| Formula | Space group | System | Theory | Remark | Result | expt. |
|---|---|---|---|---|---|---|
| cubic Rb₂Se | - | - | PBEsol | - | volume per atom 42 Å³/atom | volume = 42.97 Å³/atom (diffraction) |
| ZrCrN₂ | P6̄m2, no. 187 | - | PBE | - | formation energy from the elements -0.8 eV/atom | - |
| LuPb₂AsO₆ | P4/mmm, no. 123 | - | PBEsol | - | formation energy from the elements -1.6 eV/atom | - |
| GeSb₂Se₂Te₂ | - | nanosheet, isotropic in-plane strain of -0.75% | HSE06@PBE | doubtful | electron affinity 5.0 eV | - |
| beta-Sn | I41/amd | - | PBEsol+SOC | - | calculated band gap 0.0 eV | band gap = 0 eV (a metal, no gap) |
| TiMoCoAl | Pmmm, no. 47 | ε_biax = -1.5% in the (010) plane | PET-OMat-S (machine-learned potential) | - | volume per atom 14 Å³/atom | - |
| MgCd₅Se₃Te₃ | P3m1, no. 156 | - | r²SCAN+SOC | - | volume per atom 32 Å³/atom | - |
| CsPbFBr₂ | P4/mmm, no. 123 | -0.75% [110] uniaxial strain | MACE-MPA-0+D3(BJ) (machine-learned potential) | - | E(ε) − E(0) 0.103 meV atom⁻¹; σ_uniaxial (tensile > 0) -0.124 GPa | - |
| GaAl₃Sb₂As₂ | Pm, no. 6 | +1% [010] uniaxial strain | r2SCAN | - | lowest zone-centre optic mode frequency (negative when imaginary) 56.51 cm^-1 | - |
| CsRbTiCl₆ | F4̄3m, no. 216 | - | SevenNet-l3i5 (machine-learned potential) | - | lowest zone-centre optic mode frequency (negative when imaginary) 31.82 cm^-1 | - |
| Ag5InPO6 | P312 | - | MACE-MPA-0 (machine-learned potential) | - | formation energy from the elements -0.9 eV/atom | - |
| SnSSe | P3m1, no. 156 | - | r²SCANh | - | calculated band gap 1.1 eV | SnSSe (alloy, P-3m1): band gap = 1.59 eV (nanostructure, diffuse reflectance) |
| HfTaN₂ | P6̄m2, no. 187 | - | MACE-MPA-0 (machine-learned potential) | - | volume per atom 11 Å³/atom | - |
| LiCl | I4/mmm, no. 139 | - | B3LYP | - | calculated band gap 7.3 eV | LiCl (phase not stated): band gap = 9.4 eV (minimum gap) |
| D024 HfPd₃ | - | - | vdW-DF-cx | - | calculated band gap 0.0 eV | - |
| CoNiGeSi | P4mm, no. 99 | - | r2SCAN | - | mean magnitude of the group velocity on the Fermi surface 3.583 10⁵ m/s | - |
| AlGaN₂ | Pmma, no. 51 | - | PBE | - | calculated band gap 1.6 eV | - |
| CuSn₄ | Ccce, no. 68 | ε_biax = -2% in the (001) plane | RPBE | - | E(ε) − E(0) 5.647 meV atom⁻¹; average in-plane stress (σxx + σyy)/2 (tensile > 0) -1.742 GPa | - |
| HfSn₃O₈ | C222, no. 21 | -2.25% biaxial strain parallel to (001), zero out-of-plane strain | mBJ | doubtful | mh* (harmonic average over directions) 2.969 mₑ | - |
| CdSnO₂ | P4mm, no. 99 | at 3 GPa | PBEsol+D3 | - | volume per atom 15 Å³/atom | - |
| NaTa₂S₄ | - | nanosheet | revPBE | - | N(E) within ~0.2 eV of EF 0.349 states/eV per atom | - |
| Ga4Se3S | P-6m2 | - | PBE+D3(BJ) | - | density ρ 4.814 g cm⁻³; mean distance to the closest neighbouring atom 2.435 Å; unit-cell edge length a 3.727 Å; unit cell dimension c 31.41 Å | - |
| InBN₂ | R3m, no. 160 | - | PET-MAD-S 1.6 (machine-learned potential) | doubtful: the cell is unstable against strain in DFT | elastic stiffness coefficient c11 -85.19 GPa; elastic stiffness coefficient c12 456.4 GPa; elastic stiffness coefficient c13 122.3 GPa; elastic stiffness coefficient c33 555.3 GPa; elastic stiffness coefficient c44 49.54 GPa | - |
| Hf₄GaN₃ | P6₃/mmc, no. 194 | - | rVV10 | doubtful: it includes the strain energy of another functional's geometry | formation energy from the elements -1.4 eV/atom | - |
| InGaAl₃As₅ | R3m, no. 160 | - | PET-MAD-S 1.6 (machine-learned potential) | - | volume per atom 24 Å³/atom | - |
| PbBiO₃ | Pm3̄m, no. 221 | - | PBEsol | - | K0 125 GPa | - |
| NbN | Fm3̄m, no. 225 | - | PBE | without LO-TO splitting | maximum zone-center phonon frequency (no LO-TO splitting) 355 cm^-1 | - |
| cubic Rb₂MnF₆ | - | - | r2SCAN | - | highest spin magnetic moment among all atomic sites 2.781 μ_B | - |
| WTiSSe₃ | P3m1, no. 156 | ε_biax = -3% in the (0001) plane | LDA | - | N(E) within ~0.2 eV of EF 0.292 states/eV per atom | - |
| Hf₂VN₃ | P2₁/m, no. 11 | - | TPSS | doubtful: it includes the strain energy of another functional's geometry | formation energy from the elements -1.6 eV/atom | - |
| W₃TaGe₂Si₆ | C2/m, no. 12 | - | r2SCAN | doubtful: it includes the strain energy of another functional's geometry | formation energy from the elements -0.2 eV/atom | - |
| LiAg3Cl4 | C2/m | +3% biaxial strain in the (001) plane, other dimensions held | PBE | - | mean distance to the closest neighbouring atom 2.736 Å; shortest Li–neighbor distance in the first coordination shell 2.693 Å; maximum first-shell Li–neighbour separation r_max 2.759 Å | - |